zinc monosulfide [P6_3mc], under biaxial strain of +1.6% in the (0001) plane by PET-MAD-S 1.6 (machine-learned potential) => volume 20.0 Å3/atom; vs experiment: unstrained ZnS (16-layer polytype, P63mc): volume = 19.78 Å³/atom (diffraction)